First-principles data

Formula, Space group, System, expt., Theory, Theoretical band gap [eV]
Al6GaP4As3, No. 160, -, -, GW (G0W0@r2SCAN), 1.8
Be2Sn2BiSb3, No. 5, -, -, HISS, 0.6
Al2SnTe, No. 122, -, -, DFT-HSE06, 1.7
Ca2NI, No. 194, at 1.5 GPa, -, DFT-HSE06, 3.4
LaW2SiGeC, No. 99, -, -, rev-vdW-DF2, 0.0
TaIrGa5, P4/mmm, on the lattice of ZrIrGa5, -, DFT-HSE06, 0.0
InAlPAs, No. 156, -, -, PBE0, 2.4
LaInF6, No. 225, +2% biaxial strain in the (001) plane, -, DFT (LDA), 5.6
Pt2Si, I4/mmm, -1.2% biaxial strain in the (100) plane, -, DFT-HSE06, 0.0
RbLaSe2, No. 166, -, -, MS2, 2.5
Ta3Cu2, No. 139, on the lattice of V3Cu2, -, DFT-r2SCAN, 0.0
SnGe9, Imm2, -, "Ge0.9Sn0.1 (alloy, Fd-3m): smallest direct gap = 0.53 eV (film, 59 nm, 82 K, photovoltage spectroscopy)", WC, 0.0